compound	space group	lab value	theory	remark	result
CrB2	R-3m	CrB2 (hexagonal C32 (AlB2-type), P6/mmm): ordered moment 0.5 μB (single crystal, for Cr, neutron scattering)	r²SCAN	the magnetic order is undecided	maximum atomic magnetic moment μ_max 0.31 μB; saturation magnetization 0.00 T; abs(P(E_F)) 0.00 %; FM stabilisation energy against the most favourable competing order -2 meV per magnetic atom
Mg2IrTcO6	Pc	-	r²SCAN	-	maximum atomic magnetic moment μ_max 1.50 μB; saturation magnetization 0.00 T; abs(P(E_F)) 0.00 %; FM stabilisation energy against the most favourable competing order -24.3 meV per magnetic atom
HoMn6Ge6	P6/mmm	-	r²SCAN	4f moments left out	maximum atomic magnetic moment μ_max 2.45 μB; saturation magnetization 0.00 T; abs(P(E_F)) 0.00 %; FM stabilisation energy against the most favourable competing order -20 meV per magnetic atom
Ba3NbO6	P1	-	r²SCAN	the magnetic order is undecided	maximum atomic magnetic moment μ_max 0.53 μB; saturation magnetization 0.07 T; FM stabilisation energy against the most favourable competing order 0.0 meV per magnetic atom
Zn4MnO5	I-4	-	r2SCAN+U	the magnetic order is undecided	maximum atomic magnetic moment μ_max 4.05 μB; saturation magnetization 0.48 T; FM stabilisation energy against the most favourable competing order 0.0 meV per magnetic atom
Li3Ti2O5	Immm	-	r2SCAN+U	-	maximum atomic magnetic moment μ_max 0.30 μB; saturation magnetization 0.00 T; abs(P(E_F)) 0.00 %; FM stabilisation energy against the most favourable competing order -26 meV per magnetic atom
RaFe2As2	I4/mmm	-	r²SCAN	-	maximum atomic magnetic moment μ_max 2.94 μB; saturation magnetization 0.00 T; abs(P(E_F)) 0.00 %; FM stabilisation energy against the most favourable competing order -301 meV per magnetic atom
NiCl2	P-3m1	NiCl2 (R-3m): ordered moment 2.11 μB (for Ni)	HSE06+D3	-	maximum atomic magnetic moment μ_max 1.67 μB; saturation magnetization 0.00 T; FM stabilisation energy against the most favourable competing order -1 meV per magnetic atom